Within WC, monoclinic Ga₂Al₂SnO₈ in C2/m, no. 12 is found to have a theoretical minimum direct band gap of 2.817 eV.
monoclinic SnWO₅ in Pm, no. 6 ((001) plane strained biaxially by -1.6%) was studied in DFT-PBEsol, where its theoretical minimum direct band gap equals 1.296 eV.
wurtzite GaN in P63mc (+2% biaxial strain in the (0001) plane) was studied in RPBE+D3, where its theoretical minimum direct band gap equals 1.409 eV. Measurements on unstrained GaN (wurtzite, P63mc) find a band gap of 3.5 eV (300 K).
Within HSE06@PBE, tetragonal yttrium oxyiodide (YOI) in P4/nmm, no. 129 is found to have a theoretical minimum direct band gap of 4.710 eV.
orthorhombic BeZn₂S₂Te in Imm2, no. 44 was studied in r2SCAN+D3(BJ), where its theoretical minimum direct band gap equals 1.843 eV.
Within revTPSS, trigonal YScGa₂O₆ in P3̄m1, no. 164 ((101̄0) plane strained biaxially by -1.5%) is found to have a theoretical minimum direct band gap of 3.200 eV.
tetragonal YGaAl₂N₄ in P4̄2m, no. 111 was studied in HSEsol, where its theoretical minimum direct band gap equals 3.821 eV.
tetragonal GeSi₅ in I4̄m2, no. 119 was studied in PBE0, where its theoretical minimum direct band gap equals 1.843 eV.
Within DFT-HSE06, rhombohedral Cs₆OCl₄ in R3̄c, no. 167 ((0001) plane strained biaxially by +1%) is found to have a theoretical minimum direct band gap of 3.043 eV.
tetragonal barium titanate was studied in GLLB-SC, where its theoretical minimum direct band gap equals 4.193 eV. Experimentally, it has a smallest direct gap of 3.13 eV (tetragonal, single crystal, 298 K, from k^2 extrapolation, optical absorption edge).
tetragonal PbSc₂ZrO₆ in P4/mmm, no. 123 was studied in PBE0, where its theoretical minimum direct band gap equals 2.706 eV.
orthorhombic Sc₂InAlN₄ in Cmmm, no. 65 was studied in r2SCAN+rVV10, where its theoretical minimum direct band gap equals 1.315 eV.
Within PW91, monoclinic SnCSi₂O₈ in C2, no. 5 is found to have a theoretical minimum direct band gap of 2.956 eV.
4H-Si in P63/mmc was studied in DFT-HSE06, where its theoretical minimum direct band gap equals 2.016 eV. Measurements on Si (diamond, Fd-3m) find a smallest direct gap of 3.4 eV (approximate).
Within HSE06@PBE, trigonal Rb₂PtC₂ in P3̄m1, no. 164 (keeping the K₂PtC₂ lattice) is found to have a theoretical minimum direct band gap of 2.067 eV.
Within r2SCANh, rhombohedral In₂GaAlP₄ in R3m, no. 160 is found to have a theoretical minimum direct band gap of 1.868 eV.
willemite-II silicon nitride ((111) plane strained biaxially by -3%) was studied in BLYP, where its theoretical minimum direct band gap equals 4.175 eV. Measurements on unstrained Si3N4 (c (cubic), Fd-3m) find a band gap of 4.8 eV.
Within DFT-HSE06, an ultrathin sheet of Sb₄S₃Se₃ is found to have a theoretical minimum direct band gap of 1.208 eV.
Within DFT-PBE, monoclinic lanthanum scandate (LaScO₃) in P2₁/m, no. 11 (keeping the LaYO₃ lattice) is found to have a theoretical minimum direct band gap of 4.077 eV. Experiment gives unstrained LaScO3 (Pnma) a band gap of 6.0 eV (onset of optical conductivity).
rhombohedral In₄AlP₅ in R3m, no. 160 ((101̄0) plane strained biaxially by -1.2%) was studied in DFT-PBE, where its theoretical minimum direct band gap equals 0.824 eV. Experimentally, Al0.2In0.8P (P63mc) has a band gap of 1.8 eV (nanostructure, 300 K, broad cathodoluminescence peak assigned to the shell).
hexagonal boron phosphide (BP) in P6̄m2, no. 187 was studied in HSE06@PBE, where its theoretical minimum direct band gap equals 1.236 eV. Measurements on BP (F-43m) find a smallest direct gap of 4.25 eV (film, photo- and electroreflectance).
1T-hafnium diselenide in P3̄m1, no. 164 was studied in DFT (LDA) (remark: doubtful: the gap is so narrow that the bands may be crossed or inverted), where its theoretical minimum direct band gap equals 1.181 eV. Experimentally, it has a smallest direct gap of 2.02 eV (1T, reflectivity).
Within DFT (LDA), trigonal K₃IBr₂ in P3̄m1, no. 164 is found to have a theoretical minimum direct band gap of 3.733 eV.
Within DFT-HSE06, orthorhombic zirconia (ZrO₂) in Pbcn, no. 60 is found to have a theoretical minimum direct band gap of 6.060 eV. Experimentally, ZrO2 (monoclinic, P21/c) has a smallest direct gap of 5.3 eV (electron energy loss spectroscopy).